1. As23Ga23Ge2 (P3m1, No. 156): r²SCAN density ρ 5.26 g cm⁻³, formation energy with respect to competing phases 27 meV atom⁻¹, crystal binding energy relative to isolated atoms 3.31 eV atom⁻¹
2. Ba3Y4O9 (R32): r²SCAN G 50 GPa, modulus of elasticity 131 GPa
3. Ta4Mo2Ni16Ge7 (I4/mmm), (112) surface, no spin: r²SCAN γ_surf 2.00 J m⁻²
4. hcp nickel: OFR2 density ρ 9.35 g cm⁻³, Fermi-level density of states 2.03 per eV per atom [expt.: Ni (α): density = 8.9 g/cm³ (293 K)]
5. C7Re2W5 (Amm2, No. 38): PBEsol volume 10.1 Å³ per atom
6. BiTa2Ti (P4/nmm, No. 129): r²SCAN enthalpy of formation -0.08 eV atom⁻¹
7. Cs2HfS4Zn (C2/c, No. 15): r²SCAN+rVV10 volume 30.1 Å³ per atom
8. ordered Mg0.5Zn1.5PtO4(001) slab (Cmm2, No. 35): r²SCAN (remark: may be polar) γ_surf 1.41 J m⁻²
9. ferroelectric lithium tantalate (R3c, No. 161): HSE06 volume 10.5 Å³ per atom [expt.: volume = 10.56 Å³/atom (diffraction)]
10. Fe7MnO20Y4 (P2, No. 3): r²SCAN+U density ρ 5.19 g cm⁻³, formation energy with respect to competing phases 26 meV atom⁻¹, Fermi-level density of states 0.06 per eV per atom
11. cadmium hydroxyfluoride (Pnma, No. 62): r²SCAN+rVV10 electron DOS mass 0.40 mₑ, hole density-of-states effective mass 4.01 mₑ, minimum energy separation to the next conduction band for states near the CBM 1.60 eV, minimum directional electron effective mass 0.37 mₑ, heaviest principal electron mass 0.46 mₑ, energy separation between the CBM and the opposite-spin conduction band edge 0.00 eV
12. ordered Mg0.75Cd0.25Te (P-43m, No. 215): HSE06+D3 theoretical energy band gap 2.90 eV [expt.: Mg0.75Cd0.25Te (alloy, F-43m): band gap = 2.8 eV (film)]
13. B2LiMgN4Y (P2/m, No. 10): r²SCAN enthalpy of formation -1.29 eV atom⁻¹
14. magnesium tungstate (Cmcm, No. 63): r²SCAN+U volume 13.2 Å³ per atom [expt.: MgWO4 (P2/c): volume = 10.98 Å³/atom (diffraction)]
15. K2Ge(PO4)2 (P-3): G0W0@r²SCAN bandgap calculated with G0W0 7.91 eV
16. Ag2CdS3SeSn (Cm, No. 8), H interstitial: r²SCAN+rVV10, against HSE06's band edges ΔE_form(H_i, q = +1) at the VBM 0.46 eV
17. CaAu(BF4)F6 (P3): r²SCAN+rVV10 volume 15.1 Å³ per atom
18. CaHf2N3OSc(001) slab (P4/nmm, No. 129): PBEsol work function φ 2.81 eV
19. LiAlC (P4/nmm): r²SCAN enthalpy of formation -0.09 eV atom⁻¹
20. W4Pt2C3 (P63/mmc), (0001) surface, slab: large: r²SCAN adsorption energy E_ads of F at the r2SCAN level 0.13 eV
21. yttrium zirconate pyrochlore(211) slab, against: GaAs: HSE06, as a correction to r²SCAN (remark: a learned potential puts a cut that couldn't be used 0.30 J/m² lower) HSE06 ionization potential 5.82 eV, E_vac − EC (HSE06) 1.40 eV
22. AlCTa2 (R-3m, No. 166): r²SCAN density ρ 11.49 g cm⁻³, formation energy with respect to competing phases 28 meV atom⁻¹, crystal binding energy relative to isolated atoms 7.35 eV atom⁻¹, Fermi-level density of states 0.27 per eV per atom [expt.: AlCTa2 (P63/mmc): density = 11.46 g/cm³]
23. Al2NiPt (Fm-3m, No. 225): r²SCAN incompressibility 191 GPa
24. HgVW (Pbcm, No. 57): r²SCAN incompressibility 140 GPa
25. AuBi10LaO28Ta4(001) slab (P1, No. 1): r²SCAN γ_surf 0.59 J m⁻²
26. AsCaPt (I4_1md, No. 109): r²SCAN theoretical energy band gap 0.00 eV
27. Ca5H2O8Si2 (P2_1/c, No. 14), ion: Cu, by: interstitial, directions: 1: a learned potential (on structures that it relaxed and DFT didn't) lowest barrier to long-range interstitial Cu migration from a machine-learned interatomic potential 1.92 eV
28. AuPd2Y5 (I4/mcm, No. 140): r²SCAN density ρ 7.12 g cm⁻³, crystal binding energy relative to isolated atoms 4.72 eV atom⁻¹, Fermi-level density of states 0.86 per eV per atom
29. Mg3N4Y2 (P6_3/mmc, No. 194): r²SCAN G 103 GPa, modulus of elasticity 247 GPa
30. In2MgRh(010) slab (Cmcm, No. 63): r²SCAN work function φ 3.23 eV
31. HfRaSe3 (C2/m, No. 12): r²SCAN ε∞ (r2SCAN) 9.03
32. spinel cobalt dioxide: r²SCAN net magnetic moment μ 0.33 μB per atom